At the r²SCAN+U level, FeIn2TiO6 (space group P1) shows a distance between the nearest titanium and oxygen atoms of 1.90 Å, a distance between the nearest iron and oxygen atoms of 2.00 Å and a distance between the nearest indium and oxygen atoms of 2.10 Å. At the DFT-r2SCAN level, Sc5Pd6Cu (space group Immm) shows a hyperbolic bandwidth of 0.00 eV and a mean imaginary part of the interband dielectric function from 800 to 2500 nm of 32. According to DFT-r2SCAN, Hf3CoB7 (space group Cmcm) has a formation energy from the elements of -0.83 eV per atom. At the DFT-r2SCAN level, Zr6Fe2Ag (space group Immm) shows an atomic volume of 20.0 Å³/atom. At the r²SCAN+rVV10 level, Cs4Ge(P2S6)2 (space group C2/c) shows a hole eff. mass (2° from [10−1]) of 8.9 mₑ, a hole effective mass along the b axis of 23 mₑ and a m* of holes at 27° from the normal to (100) of 24 mₑ. At the DFT-r2SCAN level, FrHg3F9 (space group P6/mmm) shows a DOS at EF with SOC of 0.31 per eV per atom. According to r²SCAN shifted to the HSE06 gap, Rb2GdDyO4 (space group P-3m1) (remark: 4f levels left out) has a lowest photon energy with direct absorption coefficient α_dir ≥ 1 μm⁻¹ of 5.36 eV, a calculated optical absorption onset relative to Eg of 0.17 eV, a lowest photon energy with direct absorption coefficient α_dir ≥ 10 μm⁻¹ of 5.67 eV, a coefficient of direct absorption for 589 nm light of 0.00 per μm and a theoretical maximum power conversion efficiency of a 0.5 μm thick solar cell from direct absorption of 0.0 %. At the r²SCAN+rVV10 level, La2Al2Se (space group R-3m) shows a 450 nm reflectance of 40 %, a 550 nm reflectance of 44 %, a 633 nm reflectance of 49 % and a 650 nm reflectance of 50 %. At the r²SCAN+rVV10 level, Rb2KCeCl8 (space group P-1) shows a μ0M of 0.032 T. At the DFT-r2SCAN level, Ca3Pt8Cu (space group R3m) shows a number of electrons in occupied 5d states per Pt atom of 9.1, a barycentre of the filled part of the Pt 5d band referenced to the Fermi energy of -3.33 eV, a number of electrons in occupied 3d states per Cu atom of 9.9 and a barycentre of the filled part of the Cu 3d band referenced to the Fermi energy of -2.05 eV. According to r²SCAN+rVV10, C15H9N (space group Fdd2) has a ∂Eg/∂p of -222 meV/GPa, a calculated band gap volume deformation potential of 2.40 eV, a calculated volume deformation potential of the minimum direct band gap of 0.74 eV and a bulk modulus of elasticity of 10.8 GPa. Experiment gives NdPdTl (P-62m) a volume of 22.92 Å³/atom (diffraction). According to DFT-r2SCAN, NdPdTl (space group P-62m) has an atomic volume of 23.5 Å³/atom. According to DFT-r2SCAN, Nb2MnSi2 (space group C2/m) has a stiffness matrix element C44 of 137 GPa, a stiffness matrix element C55 of 113 GPa, a stiffness matrix element C66 of 127 GPa, a stiffness matrix element C15 of -0.4 GPa, a stiffness matrix element C25 of -7.7 GPa and a stiffness matrix element C35 of 9.9 GPa. At the DFT-r2SCAN level, V15Rh (space group Pm-3m) shows a magnetization M of 0.15 μ_B/atom. According to DFT-r2SCAN, Pd7GeAs2 (space group I4/mmm) has an interband part of Im ε(ω) at a photon energy of 0.5 eV of 78, an interband part of Im ε(ω) at a photon energy of 0.75 eV of 51, an interband part of Im ε(ω) at a photon energy of 1 eV of 55, an interband part of Im ε(ω) at a photon energy of 1.25 eV of 40, an interband part of Im ε(ω) at a photon energy of 1.5 eV of 26 and an interband part of Im ε(ω) at a photon energy of 2 eV of 20. At the DFT-r2SCAN level, CsRbCuF6 (space group C2) shows an energy above the convex hull of 91 meV/atom, a cohesive energy Ec of 3.30 eV per atom and a density of 3.36 g/cm3. At the DFT-r2SCAN level, Ag2AuF6 (space group C2/c) shows an average Ag Bader charge of 1.08 e, an average Au Bader charge of 1.52 e and an average F Bader charge of -0.61 e. At the DFT-r2SCAN level, Ba3ZnRuIrO9 (space group P-3m1) shows a number of electrons in occupied 5p states per Ba atom of 5.9, a DOS-weighted average of E − E_VBM over occupied Ba 5p states of -12.04 eV, a number of electrons in occupied 3d states per Zn atom of 9.9, a DOS-weighted average of E − E_VBM over occupied Zn 3d states of -5.89 eV, a number of electrons in occupied 4d states per Ru atom of 5.6 and a DOS-weighted average of E − E_VBM over occupied Ru 4d states of -4.92 eV. According to DFT-r2SCAN, K2TaF8 (space group P-1) has a spacing between the uppermost valence band and the next one of like spin of 0.19 eV and an energy separation between the spin-up and spin-down valence-band maxima of 0.46 eV. At the DFT-r2SCAN level, HfTaNiP (space group P2_1/m) shows a formation energy from the elements of -0.89 eV per atom. According to r²SCAN+U, Cs3CrO4 (space group C2) has an effective electron mass at 5° to the c direction of 6.2 mₑ, an electron effective mass along the b axis of 9.8 mₑ and an effective electron mass at 5° to the a* axis of 27 mₑ. At the r²SCAN+U level, NiRhBO5 (space group P-1) shows a stiffness matrix element C44 of 97.9 GPa, a stiffness matrix element C55 of 99.3 GPa, a stiffness matrix element C66 of 98.0 GPa, a stiffness matrix element C14 of 14.1 GPa, a stiffness matrix element C15 of 36.8 GPa and a stiffness matrix element C16 of -28.7 GPa. According to DFT-r2SCAN, Sc2PdPt2Zn (space group Ibam) has an unscreened Drude plasma frequency ħω_p of 3.12 eV, a smallest principal Drude plasma energy ħω_p of 2.47 eV, a lowest volume plasmon energy Ep of 11.11 eV, a plasmonic figure of merit −ε′/ε″ at 633 nm of 0.09, a percentage of solar radiation absorbed by an opaque slab of 40 % and a luminous transmittance T_lum for a 10 nm thin film of 21 %. According to DFT-r2SCAN, BaFe2OS2 (space group Pmmn) has a magnetization M of 0.00 μ_B/atom.